First-principles data

We ran r2SCAN on a (001) slab of Cd$_3$Cr$_9$TeS$_{15}$ (Pm, no. 6) (remark: may be polar) and found that its surface energy is 0.71 J m-2.
We ran r2SCAN on Ca$_3$Hf$_2$Ge (Pm, no. 6) (remark: the magnetic order is undecided) and found that its max. atomic moment is 0.05 μ_B, its magnetization is 0.00 T and its unsigned degree of spin polarisation at E$_F$ is 8 %.
When a (112) slab of ordered Ti$_2$MnIn$_{0.5}$Al$_{0.5}$ (P$\bar{4}$m2, no. 115) is calculated with r2SCAN, the surface energy is 1.81 J m-2.
When CaYNiF$_7$ (P6$_3$mc, no. 186) is calculated with r2SCAN+U (remark: the magnetic order is undecided), the magnetic moment per atom is 0.20 μB per atom.
We ran r2SCAN+rVV10 on FeGa$_2$S$_5$ (Pmn2$_1$, no. 31) and found that its density is 3.63 g/cm3, its energy relative to competing phases is 161 meV atom⁻¹ and its E$_{coh}$ per atom is 3.86 eV atom⁻¹.
We ran r2SCAN on a (100) slab of barium monoferrite (BaFe$_2$S$_4$) and found that its VBM depth below vacuum is 5.78 eV.
When Mo$_8$O$_{21}$ (Pc, no. 7) is calculated with r2SCAN+U, the magnetic moment per atom is 0.00 μB per atom.
When iron(III) oxyhydroxide (FeO(OH)) (R3m, no. 160) is calculated with r2SCAN+U+rVV10, by a search for non-collinear orders, the M$_{tot}$ (noncollinear) is 0.00 μB per formula unit.
We ran r2SCAN on Al$_2$RuO$_5$ (C2/c, no. 15) and found that its formation enthalpy is -2.50 eV atom⁻¹.
We ran PBEsol on Li$_2$Fe$_3$Pd$_3$Al$_8$ (Pm$\bar{3}$m, no. 221) and found that its shear modulus G is 76 GPa and its Young's modulus is 192 GPa.
When VRuAs (P-62m) (double counting: fixed, bands: pbesol, kelvin: 600) is calculated with PBEsol+DMFT at 600 K with a fixed double counting, paramagnetic, the paramagnetic DMFT band gap is 0.0 eV, the DMFT mass enhancement is 2.31, the Sommerfeld coefficient γ per formula unit from DMFT is 36.8 mJ/(mol K²), the largest dynamically screened local magnetic moment along a single axis in the paramagnetic phase (DMFT) is 1.22 μ_B and the largest instantaneous local magnetic moment along one axis from DMFT is 2.20 μ_B.
When CuGeO3 (dehydrated dioptase type, R-3) is measured, the band gap is 3.47 eV (powder, 300 K, UV-VIS reflectance). When copper metagermanate (CuGeO$_3$) (Pnma, no. 62) is calculated with r2SCAN+U, the calculated minimum direct band gap is 2.39 eV.